When 8H-SiC in P63mc (+1.6% uniaxial strain along [1-100]) is calculated with PBE, the atomic volume is 10.6 Å³ per atom. Measurements on unstrained SiC (8-layer polytype, P63mc) find a volume of 10.34 Å³/atom (diffraction).

We ran vdW-DF-cx on ordered MoS0.5Se1.5 in P3m1 and found that its atomic volume is 19.8 Å³ per atom.

We ran PBE+D3(BJ) on ordered Zr0.5Hf0.5S2 in P-6m2 and found that its atomic volume is 21.5 Å³ per atom.

When AuAgSn3 in C2 (under uniaxial strain of +4.5% in the [100] direction) is calculated with PBEsol, the atomic volume is 23.1 Å³ per atom.

When D023 zirconium trialuminide in I4/mmm is calculated with PBE, the atomic volume is 17.5 Å³ per atom. Experiment gives it a volume of 17.34 Å³/atom (diffraction).

We ran PBE on cubic SrSnO3 in Pm-3m (at 7.5 GPa) and found that its atomic volume is 13.3 Å³ per atom. When SrSnO3 (Pnma) at ambient pressure is measured, the volume is 13.07 Å³/atom (diffraction).

When Li5VO4F in Cm is calculated with PBE+U, the atomic volume is 9.4 Å³ per atom.

We ran PET-OMat-S (machine-learned potential) on ordered Ga0.75Al0.25As0.75Sb0.25 in P3m1 (+2.4% (10-10) biaxial strain) and found that its atomic volume is 26.3 Å³ per atom.